{"formula": "intermetallic NiCu3", "sg": "R-3m", "xc": "r2SCAN", "remark": "doubtful: the cells may be in different spin or electronic states, so their differences needn't come from the stated change", "density of states within about 0.2 eV of the Fermi level [states/eV per atom]": 0.486}
{"formula": "KYOS", "sg": "Pmm2", "case": "Cl substituting for O, 12.5% Cl", "xc": "PBEsol", "lattice constant a [Å]": 3.826, "lattice constant b [Å]": 4.260, "lattice constant c [Å]": 6.687, "mean distance from the doped site to its 2 nearest neighbours [Å]": 2.742, "change in volume per atom [%]": 4.095}
{"formula": "SnSeS", "sg": "Imma", "case": "(110) surface, 13.5 Å thick layer", "xc": "LDA", "remark": "doubtful: it includes the strain energy of another functional's geometry", "surface energy [J/m2]": 0.43}
{"formula": "CuAu-ordered GaAlAs2", "sg": "P-4m2", "xc": "r2SCAN", "volume [Å³/atom]": 22.8}
{"formula": "intermetallic Mn3Sn", "case": "thin film exposing the (0001) face, roughly 8 Å in thickness, outermost Mn sites occupied by Ni", "xc": "vdW-DF-C09", "net moment [μB/atom]": 1.14}
{"formula": "intermetallic W2Mo", "sg": "I4/mmm", "case": "(001) surface, 14.2 Å thick layer", "xc": "WC", "remark": "doubtful: it includes the strain energy of another functional's geometry", "surface energy [J/m2]": 4.29}
{"formula": "TaNb2W3C5 (tantalum niobium tungsten carbide)", "sg": "Cm", "xc": "r2SCAN", "density of states within about 0.4 eV of the Fermi level [states/eV per atom]": 0.364}
{"formula": "Al3As2Sb", "sg": "Imm2", "xc": "LDA", "calculated band gap [eV]": 1.00}
{"formula": "AuCuSn2", "sg": "Imm2", "case": "(010) surface, 16.0 Å film", "xc": "r2SCAN", "work function [eV]": 4.56}
{"formula": "wurtzite InAs", "case": "(11-20) surface, 10.7 Å thick layer", "measured": "InAs (F-43m): surface energy 0.43 J/m² (single crystal, (110) face, indentation)", "xc": "r²SCAN+D3(BJ)", "remark": "doubtful: it includes the strain energy of another functional's geometry", "surface energy [J/m2]": 0.63}
{"formula": "ZrAs2 (zirconium arsenide)", "sg": "Pnma", "case": "point defect Ge(As) (7-fold site), 6.25% Ge substitution", "xc": "PBE", "density of states within about 0.4 eV of the Fermi level [states/eV per atom]": 0.226}
{"formula": "TiO2 (titanium oxide)", "sg": "Pnma", "case": "(001) surface, 18.0 Å thick layer", "measured": "TiO2 (P42/mnm): ionisation energy 7.57 eV (single crystal, (001) face, UPS work function plus XPS valence-band edge)", "xc": "r2SCAN", "ionization energy [eV]": 6.90}
{"formula": "Mg2ZnO3 (magnesium zinc oxide)", "sg": "P-3m1", "case": "point defect Cu(Mg) (site 3 of 3), 1/16 substitution", "xc": "PBEsol", "net spin moment of the cell [μB]": 1, "largest spin moment on one atom [μB]": 0.568}
{"formula": "Ge3SnSi2N8", "sg": "R-3m", "xc": "HSE03", "remark": "doubtful: it includes the strain energy of another functional's geometry", "energy of mixing from Ge3Si3N8 and Ge3Sn3N8 in the R-3m structure [meV/atom]": 83.01}
{"formula": "orthorhombic BaF2", "sg": "Pnma", "case": "(001) surface, 12.0 Å film", "xc": "HSE03", "electron affinity [eV]": 0.77}
{"formula": "intermetallic NbMo2", "sg": "P-3m1", "case": "(0001) surface, 11.2 Å thick layer", "xc": "PBE", "density of states within about 0.2 eV of the Fermi level [states/eV per atom]": 0.906}